{"compound": "CoGa2O4", "space_group": "Imma", "method": "r2SCAN+U", "calculated direct gap E_g^dir [eV]": 1.70}
{"compound": "CsLu7S11", "space_group": "Cmce", "method": "LAK", "calculated direct gap E_g^dir [eV]": 2.67}
{"compound": "RbScSe2O6", "space_group": "P6_3mc", "system": "on the r2SCAN structure", "method": "PBE0", "calculated direct gap E_g^dir [eV]": 6.72, "lab value": "optical gap 4.9 eV (298 K, UV-vis diffuse reflectance)"}
{"compound": "Al4BaSe7", "space_group": "Pc", "system": "on the r2SCAN+rVV10 structure", "method": "G0W0@r2SCAN", "calculated direct gap E_g^dir [eV]": 4.12}
{"compound": "Mg2Si", "space_group": "Fm-3m", "system": "on the r2SCAN structure", "method": "G0W0@r2SCAN", "calculated direct gap E_g^dir [eV]": 2.68, "lab value": "smallest direct gap 2.27 eV (antifluorite, E0 transition at k = 0, tentative assignment, electroreflectance)"}
{"compound": "hexagonal La2O2S", "method": "r2SCAN+rVV10", "calculated direct gap E_g^dir [eV]": 3.54}
{"compound": "ferruccite (NaBF4)", "method": "B3LYP", "calculated direct gap E_g^dir [eV]": 10.55}
{"compound": "WNa3O4Cl", "space_group": "P4/nmm", "system": "on the r2SCAN structure", "method": "LC-ωPBE", "calculated direct gap E_g^dir [eV]": 11.78}
{"compound": "Nb2Rb3AsSe11", "space_group": "Cc", "method": "PBE0", "calculated direct gap E_g^dir [eV]": 2.78}
{"compound": "InRbS2", "space_group": "C2/c", "system": "on the r2SCAN+rVV10 structure", "method": "G0W0@r2SCAN, plus r2SCAN's shift by spin-orbit coupling", "calculated direct gap E_g^dir [eV]": 3.93}
{"compound": "PbVO3Cl", "space_group": "Pnma", "method": "r2SCANh", "calculated direct gap E_g^dir [eV]": 3.27, "lab value": "band gap 2.25 eV (powder, diffuse reflectance)"}
{"compound": "Li2WO6Te", "space_group": "P2_1/c", "system": "on the r2SCAN structure", "method": "HISS", "calculated direct gap E_g^dir [eV]": 5.56}
{"compound": "tugarinovite (MoO2)", "method": "r2SCAN0", "calculated direct gap E_g^dir [eV]": 1.76}
{"compound": "RbTi2P3O12", "space_group": "R-3c", "method": "RPBE", "calculated direct gap E_g^dir [eV]": 2.60}
{"compound": "LiClO4", "space_group": "Pnma", "method": "HSE06+D3", "calculated direct gap E_g^dir [eV]": 8.68}
{"compound": "claudetite (As2O3)", "space_group": "P2_1/c", "method": "r2SCANh", "calculated direct gap E_g^dir [eV]": 5.32, "lab value": "band gap 4.0 eV (monoclinic)"}
{"compound": "monoclinic Bi2O3", "system": "on the r2SCAN structure", "method": "HSE06 with spin-orbit coupling", "calculated direct gap E_g^dir [eV]": 3.24, "lab value": "Bi2O3 (β, tetragonal, P-421c): band gap 2.58 eV"}
{"compound": "rocksalt CaO", "system": "on the r2SCAN structure", "method": "evGW0", "calculated direct gap E_g^dir [eV]": 7.28, "lab value": "smallest direct gap 6.88 eV (NaCl type, single crystal, 2 K, direct gap at X point)"}
{"compound": "monoclinic GaTlSe2", "method": "r2SCAN+D3", "remark": "D3 may have made this false", "calculated direct gap E_g^dir [eV]": 1.79}
{"compound": "K2O2", "space_group": "Cmce", "method": "GGA-PBE", "calculated direct gap E_g^dir [eV]": 2.46}
{"compound": "HgIn2Se4", "space_group": "I-4", "system": "on the r2SCAN+rVV10 structure", "method": "G0W0@r2SCAN, plus r2SCAN's shift by spin-orbit coupling", "calculated direct gap E_g^dir [eV]": 1.52, "lab value": "band gap 1.45 eV"}
{"compound": "tetragonal FeTe", "method": "HSE06+D3", "remark": "D3 may have made this false", "calculated direct gap E_g^dir [eV]": 1.05}
{"compound": "perovskite ScNdO3", "system": "on the r2SCAN structure", "method": "HISS", "remark": "4f levels left out", "calculated direct gap E_g^dir [eV]": 7.06, "lab value": "ScNdO3 (Pnma): band gap 5.52 eV (film, ellipsometry)"}
{"compound": "red bronze Mo3KO9", "system": "on the r2SCAN structure", "method": "G0W0@r2SCAN, plus r2SCAN's shift by spin-orbit coupling", "calculated direct gap E_g^dir [eV]": 1.44}
{"compound": "Ta2MgBa3O9", "space_group": "P-3m1", "system": "on the r2SCAN structure", "method": "QSGW with the vertex", "calculated direct gap E_g^dir [eV]": 6.50}
{"compound": "tetragonal BiOCl", "method": "HSE06+D3", "calculated direct gap E_g^dir [eV]": 4.19, "lab value": "smallest direct gap 3.5 eV (298 K, optical absorption)"}
{"compound": "h-MnYO3", "space_group": "P6_3cm", "method": "HSE06", "calculated direct gap E_g^dir [eV]": 2.64, "lab value": "optical gap 1.35 eV (powder, absorption edge)"}
{"compound": "ZrGeTe4", "space_group": "Cmc2_1", "system": "on the r2SCAN+rVV10 structure", "method": "PBEsol-1/2", "calculated direct gap E_g^dir [eV]": 0.50}
{"compound": "diaspore (AlO2H)", "method": "PBE+D3", "calculated direct gap E_g^dir [eV]": 5.83}
{"compound": "zinc-blende ZnSe", "space_group": "F-43m", "method": "PBE+D3", "calculated direct gap E_g^dir [eV]": 1.31, "lab value": "band gap 2.7 eV (zincblende, 298 K)"}
{"compound": "Pb3B3O10N", "space_group": "Pnma", "method": "r2SCAN0", "calculated direct gap E_g^dir [eV]": 5.57}
{"compound": "KZn4B3O9", "space_group": "P2/c", "method": "LDA", "calculated direct gap E_g^dir [eV]": 2.99}